DFT results

Crystal  Symmetry  Case  Method  Remark  Highest-frequency Γ mode without LO–TO splitting [cm⁻¹]  measured
C1 Ge3 Si2 Sn1 Ta1  Cm  -  HSE06  without LO-TO splitting  801  -
O12 Pb5 Sn3  P1  biaxially strained by +1% in the (001) plane, cell otherwise fixed  r2SCAN  without LO-TO splitting  612  -
NaCl-type CdSe  -  (001) biaxial strain, ε = +1%  HSE12  without LO-TO splitting  97  unstrained CdSe (wurtzite, P63mc): zone-centre TO phonon 172 cm⁻¹ (single crystal, E1)
Hf1 Mg1 O5 Si1  Cc  under 12 GPa pressure  r2SCAN+D3(BJ)-ATM  without LO-TO splitting  1059  -
Ag1 Au1 Ba2 O4  C2/m  -  CAM-B3LYP  without LO-TO splitting  628  -
L12 NbRu3  -  +2% uniaxial strain parallel to [001]  HISS  without LO-TO splitting  213  -
Al1 Ga3 Se4  C2  -  r2SCAN  without LO-TO splitting  383  -
La2Pd2GeAs  P-6m2  at 1 GPa  PBEsol  without LO-TO splitting  219  -
Cr2 Mn1 Ta1  F-43m  biaxially strained by +2.4% in the (111) plane, cell otherwise fixed  HSE06  without LO-TO splitting  292  -
K2PbSnSb2  P3m1  -  LDA  without LO-TO splitting  177  -
S1 Te1 Y2  P63/mmc  -  BEEF-vdW  without LO-TO splitting  302  -
PbCd2SSe2  P3m1  -  MACE-MPA-0 (machine-learned potential)  without LO-TO splitting  214  -
Mg3Se2Te  Imm2  -  WC  without LO-TO splitting  295  -
Na2 Pt1 Se2  Cmc21  +2.4% [010] uniaxial strain, lateral dimensions fixed  HSE06  without LO-TO splitting  227  -
NaLa2TaO6  P21/c  -2.4% biaxial strain in the (010) plane  r2SCAN  without LO-TO splitting  747  -
delafossite CuInO2  -  +1.5% uniaxial strain parallel to [11-20]  MACE-MPA-0 (machine-learned potential)  without LO-TO splitting  580  unstrained CuInO2 (3-layer polytype, R-3m): highest zone-centre phonon 678 cm⁻¹ (powder, Raman)
CuSiO3  Pmma  +3% uniaxial strain along [010]  PET-OMat-S+D3(BJ) (machine-learned potential)  not the ground state; without LO-TO splitting  961  -
Pb5 S4 Te1  I-4m2  -  PBEsol  without LO-TO splitting  213  -
Al1 N2 Sc1  P4/mmm  (001) biaxial strain, ε = +0.8%  r2SCAN  without LO-TO splitting  660  -
As1 Nb1 Zr1  I4/mmm  (001) biaxial strain, ε = -0.8%  PBEsol  without LO-TO splitting  288  -
Au1 Li2 Na1 O1  P4/mmm  -  PBEsol  doubtful: two programs disagree under PBEsol; without LO-TO splitting  452  -
Cd2 Mg1 Se4 Zn1  R3m  -  r2SCAN  without LO-TO splitting  305  -
Li1 Na3 O4 Sr2  Cm  -  r2SCAN  without LO-TO splitting  476  -
P4 Ru1  P21/c  lattice fixed to that of CdP4  LDA  without LO-TO splitting  378  -
cubic CdTe  -  applied [001]–[110] shear of +1.5%  PET-OMat-S (machine-learned potential)  without LO-TO splitting  130  unstrained CdTe (F-43m): highest zone-centre phonon 141 cm⁻¹ (Raman scattering)
Se1 Si1 Zr3  Cmcm  (001) biaxial strain, ε = +2.4%  HSE06  without LO-TO splitting  352  -
Au1 Hf2 Pd1  Fm-3m  -  PBEsol  without LO-TO splitting  123  -
Ti2Mo2S5Te3  P3m1  +1.5% uniaxial strain along [1-100]  r2SCAN+D3(BJ)  without LO-TO splitting  432  -
Al4 In1 Sb5  Imm2  (001) biaxial strain, ε = +3%  PBEsol  without LO-TO splitting  300  -
Ba2Sb2O5  P21/c  -  r2SCAN  without LO-TO splitting  657  -
B19 TiPt  Pmma  +4.5% uniaxial strain along [001]  PBEsol  without LO-TO splitting  260  -
Au3 Ca2 Si1  R-3m  -  HSE06  without LO-TO splitting  221  -